Computed values

| crystal | space group | system | functional | remark | volume [Å³ per atom] | experiment |
|---|---|---|---|---|---|---|
| NiO | Fm-3m, no. 225 | - | DFT (PBE) | not the ground state | 9.3 | volume 9.12 Å³/atom (diffraction) |
| Ba2CaTi3O9 | P-3m1, no. 164 | - | rigid-ion Morse (force field) | - | 12.4 | - |
| TaNb7N8 | Fmm2, no. 42 | [001] axis strained uniaxially by -2% | DFT (PBEsol) | - | 10.5 | - |
| beta-Li2SO4 | P2_1/c, no. 14 | [010] axis strained uniaxially by -3% | RPBE | - | 13.0 | unstrained Li2SO4 (P21/c): volume 11.70 Å³/atom (diffraction) |
| Ge7C | P-43m, no. 215 | under biaxial strain of +3% in the (001) plane | GFN1-xTB (tight binding) | - | 21.9 | - |
| chalcopyrite MgSiN2 | - | [110] axis strained uniaxially by +2% | DFT (PBEsol) | - | 10.7 | - |
| GaAl4As4P | R3m, no. 160 | - | DFT (PBEsol) | - | 22.3 | - |
| Cu4CoPtNi2 | P4mm, no. 99 | - | EAM (force field) | doubtful: it relaxed to a cell whose proportions differ from the given one's by over 8% | 11.8 | - |